Computed values

crystal & symmetry & lab value & theory & result \\
\hline
spessartine (Mn3Al2Si3O12) & - & - & revTPSS & net spin moment 0.75 μB/atom \\
ZnSO4·7H2O & P212121 & - & r2SCAN & elastic stiffness coefficient c44 11.8 GPa; elastic stiffness coefficient c66 19.0 GPa \\
L12 CrPt3 & Pm-3m & - & rVV10 & enthalpy of formation -0.20 eV/atom \\
rutile-type NiF2 & - & volume 11.12 Å³/atom (diffraction) & r²SCAN+U, at 300 K with vibrations & mean atomic volume 11.3 Å³ per atom \\